compound & symmetry & method & result & expt. \\
\hline
CoSn2F11 & Ibam & r²SCAN+U & V$_{zz}$(Co) 11.8 ×10²¹ V/m²; quadrupole asymmetry parameter for cobalt 0.75; magnitude of e²qQ/h at the Co site 120 MHz; position of the highest-frequency peak in the cobalt NQR spectrum 24.1 MHz; V$_{zz}$(Sn) -8.71 ×10²¹ V/m²; quadrupole asymmetry parameter for tin 0.86 & - \\
B2 common salt & Pm$\bar{3}$m, No. 221 & DFT (r2SCAN) & ΔH$_{f}$ -1.94 eV atom⁻¹ & NaCl (Fm-3m): formation enthalpy -411.2 kJ/mol, or -2.131 eV/atom (298 K, Kubaschewski thermochemical tables) \\